Calculations on PbSe (space group Pm-3m) (at 4 GPa) with SevenNet-l3i5 (machine-learned potential) yield a volume of 25 Å³/atom. When PbSe (Fm-3m) at ambient pressure is measured, the volume is 28.71 Å³/atom (diffraction).

Calculations on Cu4As6N12O (space group I-43m) (at 12 GPa) with GGA-PBEsol yield a volume of 12 Å³/atom.

Calculations on Ga3AlPSb3 (space group Pmm2) with PET-MAD-S 1.6 (machine-learned potential) yield a volume of 27 Å³/atom.

With GGA-PBEsol, we obtain for FeCo5 (space group Cmmm) a volume of 11 Å³/atom.